compound & symmetry & functional & volume at 300 K with vibrations by r2SCAN+U [Å³ per atom] & expt. \\
\hline
Cs3NiO3 & P21/c & r2SCAN+U, at 300 K with vibrations & 23.96 & - \\
Mo₇Sm₇O₃₀ & R3̄ & r2SCAN+U, at 300 K with vibrations & 12.53 & - \\
double perovskite TiMnLa₂O₆ & - & r2SCAN+U, at 300 K with vibrations & 12.93 & - \\
V₃Li₅O₈ & C2/m & r2SCAN+U, at 300 K with vibrations & 8.71 & - \\
2H-AlCuO₂ & P6₃/mmc & r2SCAN+U, at 300 K with vibrations & 10.05 & volume = 9.99 Å³/atom (diffraction) \\
TiRh₂MgO₆ & Pc & r2SCAN+U, at 300 K with vibrations & 10.12 & - \\
CrLi₃F₆ & R3 & r2SCAN+U, at 300 K with vibrations & 10.03 & - \\
TiPt₂O₆ & P4₂/mnm & r2SCAN+U, at 300 K with vibrations & 10.84 & - \\
NbCr₂Y₄SbO₁₄ & C2/m & r2SCAN+U, at 300 K with vibrations & 12.19 & - \\
VLi₂O₃ & C2/m & r2SCAN+U, at 300 K with vibrations & 8.76 & - \\
Ti₂MnMgO₆ & R3 & r2SCAN+U, at 300 K with vibrations & 10.70 & - \\